{"formula": "RhBaSi", "sg": "P213", "case": "-1% biaxial strain in the (110) plane", "xc": "DFT-r2SCAN", "average volume per atom [Å3/atom]": 24.2}
{"formula": "elpasolite ScNaCs2Cl6", "case": "+1% biaxial strain in the (001) plane", "xc": "PET-MAD-S 1.6 (machine-learned potential)", "average volume per atom [Å3/atom]": 29.3}
{"formula": "C18H4F4N4Se4", "sg": "P-1", "xc": "r2SCAN+D4", "average volume per atom [Å3/atom]": 12.8}
{"formula": "CrZr2Hf3N6", "sg": "P2/m", "xc": "DFT-PBEsol", "average volume per atom [Å3/atom]": 11.0}
{"formula": "TiBiO3", "sg": "R-3c", "xc": "vdW-DF3-opt2", "average volume per atom [Å3/atom]": 12.1}
{"formula": "GaCo3", "sg": "Fm-3m", "xc": "DFT-r2SCAN", "average volume per atom [Å3/atom]": 11.4}
{"formula": "Mo3W2Ta3", "sg": "Imm2", "xc": "EAM (force field)", "average volume per atom [Å3/atom]": 16.5}
{"formula": "ZnZr3N2", "sg": "P63/mmc", "xc": "DFT-PBEsol", "average volume per atom [Å3/atom]": 14.5}
{"formula": "Pb2Rh", "sg": "Fm-3m", "xc": "PET-OMat-S (machine-learned potential)", "average volume per atom [Å3/atom]": 25.1, "observed": "Pb2Rh (I4/mcm): volume = 21.64 Å³/atom (diffraction)"}
{"formula": "Cr3B4", "sg": "Immm", "xc": "r2SCAN+rVV10", "average volume per atom [Å3/atom]": 7.8, "observed": "volume = 8.20 Å³/atom (diffraction)"}
{"formula": "Al6WTi", "sg": "C2/m", "case": "-1% uniaxial strain along [100]", "xc": "DFT-PBEsol", "average volume per atom [Å3/atom]": 15.0}
{"formula": "Cd4HgO5", "sg": "C2/m", "case": "+3.6% biaxial strain in the (001) plane", "xc": "DFT-PBEsol", "average volume per atom [Å3/atom]": 13.7}